1. monoclinic Si₆C₅Ge (space group Cm), S(C) (site 3 of 5), 1 in 15: PBE lattice parameter along the a axis 11.16 Å, lattice parameter b 3.192 Å, cell parameter along the c axis 9.800 Å, avg. dopant–NN distance 2.177 Å, ΔV_atom/V_atom 3.656 %
2. cubic Cr₃Si (space group Pm3̄n), neutral Si(Cr), 32-atom cell: LDA DOS within ~0.4 eV of EF 0.693 states/eV per atom
3. rhombohedral Li₂TaNbO₆ (space group R3), neutral Vac(Ta), 40-atom cell, from the pure elements: PW91 (remark: doubtful: it includes the strain energy of another functional's geometry) E_f 17.56 eV
4. B1 ZnO, neutral Vac(O), 32-atom cell, Zn-rich: PET-OMat-S+D3(BJ) (machine-learned potential) E_f 1.58 eV
5. rhombohedral Sn₄C₃Ge (space group R3m), (112̄0) surface, 3.8 Å film: PBE+D3(BJ) (remark: doubtful: it includes the strain energy of another functional's geometry) specific surface energy 0.96 J/m²
6. monoclinic BaSnS₂ (space group P2₁/c): r2SCAN atomic volume 29.6 A^3/atom; vs expt.: volume 28.57 Å³/atom (diffraction)
7. dolomite-type BaB2TiO6 (space group R-3), neutral B vacancy, 30-atom cell, from the pure elements: MACE-MPA-0 (machine-learned potential) E_f 9.23 eV
8. trigonal BaCd₂CSe (space group P3m1), neutral Oᵢ, under -1% of biaxial strain in the (0001) plane (on the ordered crystal's own axes), 30-atom cell, from the pure elements: MACE-MPA-0 (machine-learned potential) E_f -4.14 eV
9. monoclinic Al₄As₃Sb (space group Cm), (010) surface, 6.2 Å film: r2SCAN calculated smallest valence-to-conduction band gap at the same k-point 0.506 eV
10. orthorhombic HfPtSi (space group Pnma), (010) surface, 3.9 Å film: PET-OMat-S (machine-learned potential) specific surface energy 2.00 J/m²
11. AgCu2Sn (space group P21/m), (100) surface, 10.0 Å film: PBE mean NN distance 2.646 Å, slab thickness d between the centres of the outermost atoms 8.411 Å, smallest interatomic separation 2.503 Å
12. GaAlB4N6 (space group P3m1), Si substituting for B (site 3 of 4), 25% Si: PBE calculated max. energy gap near EF 2.173 eV, calculated energy gap between occupied and unoccupied states 0.000 eV
13. trigonal In₂GaSbAs₂ (space group P3m1), (112̄0) surface, 4.3 Å film: PW91 valence band maximum below the vacuum level 4.99 eV
14. MoAs (space group P63/mmc), W substituting for Mo (site 2 of 2), 1 in 16: r2SCAN substitution energy E_sub 0.79 eV
15. chalcopyrite CuAlSe₂, (110) surface, 3.9 Å film: LDA valence band maximum below the vacuum level 6.06 eV
16. wurtzite ZnSe, (101̄0) surface, 7.0 Å film: HSE06@PBE calculated energy gap 2.75 eV; vs expt.: bulk ZnSe (wurtzite, P63mc): band gap 2.83 eV
17. monoclinic PtSn₄ (space group C2/c), neutral Oᵢ, 30-atom cell, Sn-rich: r2SCAN E_f -1.85 eV
18. cubic Gd₂O₃ (space group Ia3̄), Cl(O), 1 in 24: SevenNet-0+D3(BJ) (machine-learned potential) substitution energy E_sub 2.80 eV
19. tetragonal Ta₄N₅ (space group I4/m), S(N) (5-fold site), 1 in 20: PBEsol substitution energy E_sub 2.43 eV
20. monoclinic SnGe₃Si₂N₈ (space group Pm), Sb(Si) (site 1 of 2), 1 in 4: PBEsol lattice parameter along the a axis 7.974 Å, lattice parameter b 3.148 Å, cell parameter along the c axis 8.207 Å, mean dopant-site bond length (CN = 4) 2.072 Å, ΔV_atom/V_atom 4.882 %
21. monoclinic Si₂GeSn (space group Cm), (010) surface, 10.3 Å film: PBEsol work function φ 4.35 eV
22. monoclinic Co₂Al₅ (space group C2/m): PBE lattice parameter along the a axis 8.476 Å, lattice parameter b 3.614 Å, cell parameter along the c axis 6.149 Å, lattice parameter β (conventional cell) 97.18 °
23. monoclinic ZnS (space group Cm), neutral S(Zn) (site 5 of 5), 30-atom cell: HSE06@PBE calculated max. energy gap near EF 2.046 eV, calculated energy gap between occupied and unoccupied states 2.046 eV; vs expt.: undoped ZnS (sphalerite, F-43m): band gap 3.6 eV (at Γ)
24. monoclinic ZnSiO₃ (space group C2/m), (100) surface, 11.8 Å film: r2SCAN electron affinity 4.62 eV